{"formula": "InAlSb₂", "sg": "No. 160", "case": "uniaxial [0001] strain of -1%", "xc": "PBE", "remark": "doubtful: the gap is so narrow that the bands may be inverted", "m_h* (harmonic average over directions) [m₀]": 0.052}
{"formula": "Li2SbNbO6", "sg": "R-3", "xc": "vdW-DF-C09", "lowest ω_opt(Γ) (< 0 if imaginary) [cm-1]": 87.99}
{"formula": "HfZrPtSe₆", "sg": "No. 156", "xc": "PBE", "calculated energy gap [eV]": 0.00}
{"formula": "Pb2GeSn", "sg": "R3m", "xc": "PBE", "lowest ω_opt(Γ) (< 0 if imaginary) [cm-1]": 24.78}
{"formula": "ScGaZnO4", "sg": "R3m", "case": "on the lattice of InGaZnO4", "xc": "PBEsol", "calculated smallest valence-to-conduction band gap at the same k-point [eV]": 2.201}
{"formula": "GeSiO4", "sg": "P63", "case": "-3% biaxial strain in the (0001) plane", "xc": "rigid-ion Morse (force field)", "remark": "doubtful", "elastic strain energy [meV atom⁻¹]": 10.51, "mean in-plane stress σ_∥ (positive = tensile) [GPa]": -1.986}
{"formula": "Mg₆Cd₂CN", "sg": "No. 123", "xc": "SevenNet-0 (machine-learned potential)", "average volume per atom [Å³ per atom]": 17.5}
{"formula": "Sr₂ZrSnO₆", "sg": "No. 87", "case": "+1.5% (100) biaxial strain", "xc": "rigid-ion Morse (force field)", "elastic strain energy [meV atom⁻¹]": 5.831, "mean in-plane stress σ_∥ (positive = tensile) [GPa]": 4.420}
{"formula": "GeSSe", "sg": "No. 156", "xc": "PET-OMAD-S+D3(BJ) (machine-learned potential)", "B_0 [GPa]": 48}
{"formula": "Ca₂Mg₄SbBi₃", "sg": "No. 156", "xc": "PET-OMAD-S (machine-learned potential)", "remark": "without LO-TO splitting", "ω_max(Γ) [cm-1]": 237}
{"formula": "NaLiTi₄O₈", "sg": "No. 216", "xc": "LAK", "calculated energy gap [eV]": 0.00}
{"formula": "tetragonal PbTiO₃", "sg": "No. 99", "xc": "PBEsol", "remark": "doubtful", "lattice constant c [Å]": 4.259, "measured": "a = 3.895, c = 4.171 Å (90 K, diffraction)"}
{"formula": "PtIn2", "sg": "Fm-3m", "xc": "LDA", "remark": "without LO-TO splitting", "ω_max(Γ) [cm-1]": 145}
{"formula": "MgReSbBi", "sg": "No. 139", "xc": "MACE-MPA-0 (machine-learned potential)", "average volume per atom [Å³ per atom]": 22.8}
{"formula": "MnFeNi₆", "sg": "No. 123", "case": "-2.25% (110) biaxial strain", "xc": "PBEsol", "N(E) within ~0.4 eV of E_F [states/eV per atom]": 0.908, "spin polarisation in the vicinity of the Fermi level [%]": -15.93, "maximum site-projected spin moment [Bohr magnetons]": 3.083, "mean in-plane stress σ_∥ (positive = tensile) [GPa]": -10.07}
{"formula": "YScN2", "sg": "P3m1", "case": "+2% biaxial strain in the (0001) plane", "xc": "PBEsol", "elastic strain energy [meV atom⁻¹]": 12.72, "mean in-plane stress σ_∥ (positive = tensile) [GPa]": 7.859}
{"formula": "cubic perovskite KZnF₃", "case": "uniaxial [001] strain of -2.25%", "xc": "PBE", "average electron effective mass [m₀]": 0.44}
{"formula": "KLaZrRuO₆", "sg": "No. 216", "xc": "MACE-MPA-0 (machine-learned potential)", "enthalpy of formation [eV/atom]": -2.51}
{"formula": "Mg₂YVO₆", "sg": "No. 63", "xc": "r²SCAN", "net magnetization [Bohr magnetons per atom]": 0.00}
{"formula": "W₃MoS₂Se₆", "sg": "No. 156", "case": "uniaxially strained by +2.4% along [112̄0], zero transverse strain", "xc": "PBE+D3(BJ)", "m_h* (harmonic average over directions) [m₀]": 0.921, "elastic strain energy [meV atom⁻¹]": 6.449, "stress along the uniaxial loading direction (positive for tension) [GPa]": 4.577}
{"formula": "Mo₃WS₈", "sg": "No. 44", "xc": "GFN1-xTB (tight binding)", "remark": "doubtful: it relaxed to a cell whose proportions differ from the given one's by over 8%", "average electron effective mass [m₀]": 0.83}
{"formula": "TaNb₇P₈", "sg": "No. 10", "xc": "PBEsol", "average P-site bond length (6 nearest neighbors) [Å]": 2.521}
{"formula": "Ta₃TiVC₅", "sg": "No. 107", "case": "uniaxial [001] strain of +0.75%", "xc": "PBE", "length of lattice vector a [Å]": 3.114, "lattice constant c [Å]": 22.14, "crystallographic density D_x [g/cc]": 10.86, "mean nearest-neighbour (NN) spacing [Å]": 2.175, "minimum first-shell coordination distance d_min of V [Å]": 2.170, "longest V–neighbour distance in the first coordination sphere [Å]": 2.202}
{"formula": "ZnV₂O₆", "sg": "No. 12", "case": "+2.4% (100) biaxial strain", "xc": "PBE", "remark": "doubtful: this method may have relaxed the cell to another structure than the given one", "length of lattice vector a [Å]": 9.701, "unit-cell parameter b [Å]": 3.655, "lattice constant c [Å]": 7.135, "crystallographic density D_x [g/cc]": 3.502, "mean nearest-neighbour (NN) spacing [Å]": 1.756, "minimum first-shell coordination distance d_min of V [Å]": 1.663, "measured": "unstrained ZnV2O6 (C2): density = 4.38 g/cm³ (single crystal, X-ray density)"}